Simulation summary

formula, symmetry, system, theory, result, measured
PtAu, P4/nmm, 2 + 2 superlattice, GGA-PBE, "Drude plasma energy (mean over directions) 5.582 eV; Drude plasma energy (in the basal plane) 6.051 eV; Drude plasma energy (along c) 4.500 eV; resistivity times mean free path, ρλ (mean over directions) 8.405 10⁻¹⁶ Ω m²; resistivity times mean free path, ρλ (in the basal plane) 7.175 10⁻¹⁶ Ω m²; resistivity times mean free path, ρλ (along c) 12.79 10⁻¹⁶ Ω m²", -
fcc Ir, Fm-3m, -, GGA-PBE, "Drude plasma energy (mean over directions) 10.37 eV; resistivity times mean free path, ρλ (mean over directions) 3.747 10⁻¹⁶ Ω m²", "Ir (Fm-3m): product of resistivity and mean free path 3.8 10⁻¹⁶ Ω m² (film, 295 K, by Fuchs' model, Fuchs-Sondheimer fit of resistivity against thickness)"
Pd, -, -, r2SCAN+rVV10, "Drude plasma energy (mean over directions) 7.373 eV; resistivity times mean free path, ρλ (mean over directions) 4.390 10⁻¹⁶ Ω m²", plasma energy 5.5 eV